Computed values

TaNb3S5Te3 in No. 156 | DFT-LDA | calculated band gap 0.0 eV
intermetallic Pt7Cu in No. 225 | WC | calculated band gap 0.0 eV
Ag2CdSiS3Te in No. 8, (001) biaxial strain, ε = +0.8% | HSE03 | calculated band gap 1.3 eV
AlInN2 (aluminum indium nitride) in No. 156 | HSE06@PBE | calculated band gap 2.0 eV; vs lab value: Al0.5In0.5N (alloy, wurtzite, P63mc): optical gap = 2.56 eV (film, sputtered on sapphire, degenerate n-type 10^20-10^21 cm-3, Burstein-Moss shifted)
chalcopyrite CdGeAs2 in I-42d | HSE12s | calculated band gap 0.6 eV; vs lab value: band gap = 0.57 eV
intermetallic Pd3Cu2In2 in No. 166, (0001) biaxial strain, ε = +0.5% | HSE06 hybrid DFT | calculated band gap 0.0 eV
TiRu5Al4 in P4/mmm, at 10 GPa | r2SCAN meta-GGA | calculated band gap 0.0 eV
Cd6Se5Te in No. 164 | rMS-RPBEl | calculated band gap 0.0 eV
ScInO3 in P2/m | WC | calculated band gap 1.5 eV
C7H8N4Te in P21, -3% biaxial strain in the (010) plane | LAK | calculated band gap 1.8 eV
MnSe (manganese selenide) in No. 164, (0001) plane strained biaxially by +2%, remaining dimensions unchanged | mTASK | calculated band gap 3.1 eV; vs lab value: unstrained MnSe (NaCl type, Fm-3m): band gap = 2.5 eV
Li7TaO6 in R3 | PBE0 | calculated band gap 6.8 eV
Pb3Mg3SSe5 in P3m1 | HSE06 hybrid DFT | calculated band gap 1.0 eV
intermetallic LaIrPd in No. 74, (001) biaxial strain, ε = +4.5% | HSE06 hybrid DFT | calculated band gap 0.0 eV
Sr2CuCrO3S in No. 59, ↑↑↓↓ spin order | M08-HX | calculated band gap 5.6 eV
C6H10O3 in No. 145, at 2 GPa | GW (G₀W₀@HSE06) | calculated band gap 8.4 eV